Simulation summary

| compound | space group | system | functional | remark | result | measured |
|---|---|---|---|---|---|---|
| PtCu3Al3 | R3m | - | SevenNet-l3i5 (machine-learned potential) | - | lowest q = 0 optical phonon frequency ν_opt (minus sign if imaginary) 45.81 cm-1 | - |
| NiCo4RhPt2 | P4/mmm | - | rVV10 | - | lowest q = 0 optical phonon frequency ν_opt (minus sign if imaginary) 88.14 cm-1 | - |
| VMnLi4As3O12 | P1 | - | PET-OMat-S (machine-learned potential) | - | lowest q = 0 optical phonon frequency ν_opt (minus sign if imaginary) 70.79 cm-1 | - |
| BN | F-43m | (111) plane strained biaxially by -2% | GGA-PBEsol | - | lowest q = 0 optical phonon frequency ν_opt (minus sign if imaginary) 1056 cm-1; average high-frequency dielectric constant 4.602; long-wavelength index of refraction (isotropic average) 2.145; optical birefringence (extraordinary minus ordinary) 0.032 | unstrained BN (F-43m): electronic permittivity 4.5; unstrained BN (hexagonal layered (hBN), P63/mmc): size of the birefringence 0.9 (single crystal, at 250 nm, optically negative, imaging spectroscopic ellipsometry); unstrained BN (zincblende, F-43m): refractive index 2.117 (visible range) |
| Ni7Pd | P-6m2 | - | MACE-MPA-0 (machine-learned potential) | - | lowest q = 0 optical phonon frequency ν_opt (minus sign if imaginary) 107.3 cm-1 | - |
| W2Nb3Ni | Pmmm | - | PET-OMat-S (machine-learned potential) | - | lowest q = 0 optical phonon frequency ν_opt (minus sign if imaginary) -46.96 cm-1 | - |
| MoHf6Si | Pm-3 | - | GGA-PBEsol | - | lowest q = 0 optical phonon frequency ν_opt (minus sign if imaginary) -54.30 cm-1 | - |
| CsIO3 | R3m | (0001) plane strained biaxially by -2.4% | PBEsol+D3(BJ) | - | lowest q = 0 optical phonon frequency ν_opt (minus sign if imaginary) 93.50 cm-1 | - |
| Cu6PtNi | P4/mmm | - | PET-OMat-S (machine-learned potential) | - | lowest q = 0 optical phonon frequency ν_opt (minus sign if imaginary) 99.11 cm-1 | - |
| In7AlN8 | Amm2 | - | GGA-PBEsol | - | lowest q = 0 optical phonon frequency ν_opt (minus sign if imaginary) 79.29 cm-1 | - |
| IrPtBaSi2 | I-4m2 | - | MACE-MPA-0 (machine-learned potential) | doubtful: it relaxed to a cell whose proportions differ from the given one's by over 8% | lowest q = 0 optical phonon frequency ν_opt (minus sign if imaginary) 72.12 cm-1 | - |
| GaAgMgTe3 | Cm | - | PET-MAD-S 1.6 (machine-learned potential) | - | lowest q = 0 optical phonon frequency ν_opt (minus sign if imaginary) 36.99 cm-1 | - |
| RuPt | P4/mmm | +1.12% shear strain between [001] and [100] | vdW-DF-C09 | - | lowest q = 0 optical phonon frequency ν_opt (minus sign if imaginary) 157.0 cm-1 | - |
| C10H12N2O8S2 | P-1 | P = 2 GPa | PET-OMAD-S+D3(BJ) (machine-learned potential) | - | lowest q = 0 optical phonon frequency ν_opt (minus sign if imaginary) 58.38 cm-1 | - |
| Mn2La2O5 | Pbam | - | MACE-MPA-0 (machine-learned potential) | doubtful: it relaxed to a cell whose proportions differ from the given one's by over 8% | lowest q = 0 optical phonon frequency ν_opt (minus sign if imaginary) 51.60 cm-1 | - |
| Ni2La3Ge2 | Immm | - | HSE | - | lowest q = 0 optical phonon frequency ν_opt (minus sign if imaginary) 47.95 cm-1 | - |
| GaIn6Sb7 | R3 | - | SevenNet-l3i5+D3(BJ) (machine-learned potential) | - | lowest q = 0 optical phonon frequency ν_opt (minus sign if imaginary) 33.39 cm-1 | - |
| AuCo5 | Cmmm | - | MACE-MPA-0 (machine-learned potential) | - | lowest q = 0 optical phonon frequency ν_opt (minus sign if imaginary) 94.70 cm-1 | - |
| Al6CuIr | P-6m2 | - | PET-OMat-S (machine-learned potential) | - | lowest q = 0 optical phonon frequency ν_opt (minus sign if imaginary) -117.0 cm-1 | - |
| Pt4K2SeS5 | Cm | - | PET-OMat-S (machine-learned potential) | - | lowest q = 0 optical phonon frequency ν_opt (minus sign if imaginary) 47.99 cm-1 | - |
| BaFeO2H | P4/mmm | - | MACE-MPA-0 (machine-learned potential) | - | lowest q = 0 optical phonon frequency ν_opt (minus sign if imaginary) 141.4 cm-1 | - |
| Ag4Pd4La3 | Immm | - | SevenNet-0 (machine-learned potential) | - | lowest q = 0 optical phonon frequency ν_opt (minus sign if imaginary) 32.32 cm-1 | - |
| corundum-type Ga2O3 | - | - | GGA-PBEsol | - | lowest q = 0 optical phonon frequency ν_opt (minus sign if imaginary) 150.9 cm-1; average high-frequency dielectric constant 4.372; long-wavelength index of refraction (isotropic average) 2.091; optical birefringence (extraordinary minus ordinary) -0.030 | electronic permittivity 3.69 (α, corundum); Ga2O3 (R-3c): refractive index 2.01 (film, 269 nm, at 633 nm, spectroscopic ellipsometry) |
| Ag4Au4Ge | I4/mmm | - | MACE-MPA-0 (machine-learned potential) | - | lowest q = 0 optical phonon frequency ν_opt (minus sign if imaginary) 44.35 cm-1 | - |